{"compound": "LaYAgZn", "space_group": "F-43m", "method": "HSE", "elastic tensor component C44 [GPa]": 30.88, "Poisson's ratio (Hill)": 0.292, "isotropic aggregate V_P [km s⁻¹]": 3.779, "polycrystalline transverse sound velocity [km s⁻¹]": 2.048, "Debye temperature Θ_D from the average sound velocity [K]": 230.1}
{"compound": "L21 InMnPd₂", "system": "pressure: 10 GPa", "method": "r²SCAN", "unit-cell parameter a [Å]": 6.245, "volumetric mass density [g/cm³]": 10.43, "average nearest-neighbor distance ⟨d_NN⟩ [Å]": 2.704, "minimum distance from Pd to its nearest neighbors [Å]": 2.704, "maximum distance from Pd to its first-shell neighbors [Å]": 2.704, "relative volume change [%]": -6.053, "measured": "InMnPd2 (Fm-3m) at ambient pressure: a = 6.373 Å (polycrystal, X-ray diffraction)"}
{"compound": "CaRuSi₂Zn", "space_group": "I4̄m2, tetragonal", "method": "r²SCAN", "formation enthalpy [eV per atom]": -0.49}
{"compound": "NbRu₂", "space_group": "I4/mmm, tetragonal", "method": "PET-OMat-S (machine-learned potential)", "remark": "without LO-TO splitting", "highest optical phonon frequency at Γ [cm^-1]": 238}
{"compound": "ScAgS2", "space_group": "R-3m", "method": "PET-OMAD-S (machine-learned potential)", "remark": "without LO-TO splitting", "highest optical phonon frequency at Γ [cm^-1]": 393}
{"compound": "InLaSi", "space_group": "P6₃/mmc, hexagonal", "method": "r²SCAN", "formation enthalpy [eV per atom]": -0.59}
{"compound": "BaGeMg₄Si₂", "space_group": "P4/mmm, tetragonal", "method": "optB88-vdW", "volume [Å³ per atom]": 23.6}
{"compound": "Mg₂PtSi₂", "space_group": "P4/mbm, tetragonal", "method": "PET-OMAD-S (machine-learned potential)", "volume [Å³ per atom]": 16.5}
{"compound": "orthorhombic CuGeO3", "space_group": "Pmma", "system": "-0.5% uniaxial strain along [010]", "method": "PBEsol+DMFT", "remark": "not the ground state", "largest lasting magnetic moment of any d shell in the paramagnetic regime [Bohr magnetons]": 0.860, "maximum short-time (τ = 0) d-shell moment [Bohr magnetons]": 0.940}
{"compound": "In₂N₅Sc₂Y", "space_group": "R3m, rhombohedral", "method": "GGA-PBEsol", "Debye temperature Θ_D from the average sound velocity [K]": 584.0}
{"compound": "Sb6S3Se2Te4", "space_group": "Cm", "system": "at 4.5 GPa", "method": "optB88-vdW", "remark": "doubtful: so small a gap may close between the k-points", "theoretical E_g [eV]": 0.02}
{"compound": "SrAsH", "space_group": "P21/m", "system": "-1.6% biaxial strain in the (010) plane", "method": "DD-RSH-CAM", "theoretical direct band gap [eV]": 1.533}
{"compound": "AuBCa", "space_group": "P6̄m2, hexagonal", "system": "lattice parameters set to CaIrB values", "method": "N12", "product of resistivity and electron mean free path along the c direction [10⁻¹⁶ Ω m²]": 29.47}
{"compound": "CaAgSbO4", "space_group": "I-4", "method": "r²SCAN", "total (electronic + ionic) dielectric constant": 8.0}
{"compound": "FeV₂", "space_group": "Fmmm, orthorhombic", "method": "r²SCAN", "remark": "doubtful", "volumetric mass density [g/cm³]": 6.974, "average nearest-neighbor distance ⟨d_NN⟩ [Å]": 2.495, "unit-cell parameter a [Å]": 2.963, "cell length b [Å]": 4.144, "c [Å]": 12.23, "mean Fe-site bond distance (CN = 12) [Å]": 2.642}
{"compound": "AsIn₂N", "space_group": "P4/mmm, tetragonal", "method": "DFT-LDA", "theoretical E_g [eV]": 0.00}